CuCrSe2 (space group R3m) by r2SCAN -> a-axis length 3.725 angstrom, cell parameter along the c axis 19.07 angstrom, calculated density 5.947 g/cc, avg. NN distance rNN 2.406 angstrom, minimum first-shell coordination distance d_min of Cr 2.514 angstrom, distance from Cr to its farthest first-shell neighbor 2.733 angstrom [measured: a = 3.676, c = 19.385 Å (powder X-ray diffraction)]
AlNi7 (space group I4/mmm), +0.75% biaxial strain in the (100) plane by PBEsol (remark: without LO-TO splitting) -> highest optical phonon frequency at Γ 343 cm^-1
Pt2Rh (space group Immm) by PET-OMat-S (machine-learned potential) (remark: without LO-TO splitting) -> highest optical phonon frequency at Γ 170 cm^-1
Ga2Zn2Ba2Sr (space group R-3m) by r2SCAN+SOC -> electronic density of states near the Fermi level (within about 0.2 eV) 0.765 states/eV per atom
B6P2AsSb3 (space group P3m1) by r2SCAN -> lowest optical-branch frequency at the BZ center (negative for an imaginary mode) 65.65 cm^-1
CaSrBaB2O6 (space group Cm) by PBEsol -> cell volume per atom 13 Å3/atom
Ga2InNAs2 (space group Imm2) by PET-OMAD-S (machine-learned potential) -> formation energy per atom -0.1 eV/atom
ordered Sr0.5Ca0.5Ag (space group Fm-3m) by PET-MAD-S 1.6 (machine-learned potential) -> lowest optical-branch frequency at the BZ center (negative for an imaginary mode) 61.23 cm^-1
LaNa2CsCl6 (space group R3) by PET-OMAD-S (machine-learned potential) -> cell volume per atom 30 Å3/atom
MgHfAs2 (space group C2/m) by HSE06 -> cell volume per atom 21 Å3/atom
SnScCu (space group P63mc) by PET-OMAD-S (machine-learned potential) (remark: without LO-TO splitting) -> highest optical phonon frequency at Γ 245 cm^-1
Hg2Li2RbCsTe4 (space group Cmm2) by rev-vdW-DF2 -> formation energy per atom -0.8 eV/atom